First-principles data

LaTaFe4Si4 (C2/m, #12) by SevenNet-0 (machine-learned potential) → volume 14.4 Å³/atom
K5CuSb2 (R-3m, #166), (0001)-plane biaxial strain: -1.2% by PET-OMat-S (machine-learned potential) → energy relative to the unstrained cell 1.451 meV/atom, mean in-plane stress, positive in tension -0.544 GPa
ordered WS1.75Se0.25 (P3m1, #156), (0001)-plane biaxial strain: +0.5% by PBE+D3(BJ) (remark: doubtful) → electron effective mass 0.57 m_e
HfZrGeO6 (P3m1) by PBE → elastic Debye temperature 471.6 K
Nb4NiSi (P4/mcc, #124) by PBE → magnetic moment 0.00 μB/atom
ordered Hf0.25Zr0.25Ti0.5O2 (Pm, #6), +3% strain along the [010] axis, no transverse cell relaxation by PBEsol → mean distance to the nearest neighbour 1.968 Å, shortest distance from O to its first shell of neighbours 1.881 Å, longest distance from O to its first shell of neighbours 2.320 Å
ZrGeO4 (P-4m2, #115) by PBE → electron effective mass 0.26 m_e
AlN (F-43m, #216) by PBE → computed band gap 3.32 eV [expt.: band gap 5.4 eV (zincblende, indirect)]
cubic LaAlO3 (Pm-3m) by PET-OMAD-S (machine-learned potential) → volume 10.9 Å³/atom [expt.: volume 11.11 Å³/atom (diffraction)]
Pb3Zr2S7 (I4/mmm) by LAK (remark: doubtful: it includes the strain energy of another functional's geometry) → formation energy -1.09 eV/atom
ordered In0.5Ga0.25Al0.25Sb (P3m1, #156) by r2SCAN+D3(BJ) (remark: doubtful: it includes the strain energy of another functional's geometry) → formation energy -0.17 eV/atom
ordered HfS1.5Se0.5 (Cm, #8) by PBE+D3(BJ) → volume 22.1 Å³/atom
Ga4AlNAs4 (R3m, #160) by r²SCAN (remark: doubtful: it includes the strain energy of another functional's geometry) → formation energy -0.32 eV/atom
NbTi3O8 (C2/m, #12), (001)-plane biaxial strain: +1.5% by PBE → lattice constant a 9.554 Å, lattice constant b 6.076 Å, lattice constant c 4.620 Å, density 4.514 g/cm³, mean distance to the nearest neighbour 1.997 Å, shortest distance from Nb to its first shell of neighbours 2.006 Å
Sn2GeSiO8 (P2/m), +0.75% biaxial strain in the (001) plane by r2SCAN+D3(BJ) → computed smallest direct gap 1.758 eV
Cd6STe5 (P-4m2) by PET-MAD-S 1.6 (machine-learned potential) → bulk modulus 41 GPa
HfNb2CN2 (P3m1) by LDA → density of states within about 0.2 eV of the Fermi level 0.404 states/eV per atom
rutile GeO2 (P4_2/mnm, #136), (001)-plane biaxial strain: +0.8% by MACE-MPA-0 (machine-learned potential) → energy relative to the unstrained cell 1.212 meV/atom, mean in-plane stress, positive in tension 2.429 GPa
MgCd2ZnO4 (Pm), +1% uniaxial strain along [001] by HSE06@PBE → computed band gap 2.00 eV
Pb2BiVO6 (P4/mmm, #123) by SevenNet-0 (machine-learned potential) (remark: not the ground state) → volume 14.6 Å³/atom [expt.: Pb2BiVO6 (Pc): volume 16.36 Å³/atom (diffraction)]
SnO, 2D sheet, uniaxially strained by +1.2% along a shortest lattice vector by PBE (remark: without LO-TO splitting) → highest zone-center phonon 508 cm-1
CoZnO2 (P3m1), spins alternating (0001) planes by PBEsol (remark: doubtful) → density of states within about 0.4 eV of the Fermi level 0.507 states/eV per atom
Co3PdSi8 (Cmmm), on the lattice of Co3NiSi8 by PBEsol → density of states within about 0.4 eV of the Fermi level 0.252 states/eV per atom
Mn4P (Pm-3m, #221) by PBE (remark: not the ground state) → density of states within about 0.2 eV of the Fermi level 0.845 states/eV per atom, spin polarisation near the Fermi level -6.17 %, shear modulus (Hill average) 32.77 GPa, Young's modulus (Hill average) 86.02 GPa, elastic constant C11 182.9 GPa, elastic constant C12 23.12 GPa
PbMnO2 (R-3m, #166) by r2SCAN+rVV10 → magnetic moment 1.00 μB/atom
Ni3AuCu2Sn2 (Pm, #6), (001)-plane biaxial strain: -1.2% by PBEsol → lattice constant a 5.280 Å, lattice constant b 4.262 Å, lattice constant c 5.390 Å, density 11.13 g/cm³, mean distance to the nearest neighbour 2.552 Å, shortest distance from Cu to its first shell of neighbours 2.489 Å
ordered Cd0.5Zn0.5O (P3m1, #156), (0001)-plane biaxial strain: +3% by PET-MAD-S 1.6 (machine-learned potential) → energy relative to the unstrained cell 10.07 meV/atom, mean in-plane stress, positive in tension 3.809 GPa
Sn2GeSi (Pmm2), -2.25% uniaxial strain along [100] by SevenNet-0 (machine-learned potential) (remark: doubtful: it relaxed to a cell whose proportions differ from the given one's by over 8%) → energy relative to the unstrained cell 0.982 meV/atom, uniaxial stress, positive in tension -0.503 GPa
Sr2FeTaO6 (P4/mmm) by r²SCAN → formation energy -2.93 eV/atom
ordered Al0.25Ga0.75N (P3m1, #156) by PET-OMat-S+D3(BJ) (machine-learned potential) → volume 11.2 Å³/atom
Au2CuIn3Sn6 (P3m1) by PET-OMat-S (machine-learned potential) → formation energy -0.03 eV/atom
RhCu2Al6 (C2/m, #12), +1% uniaxial deformation along [100] by PET-OMat-S (machine-learned potential) → volume 16.6 Å³/atom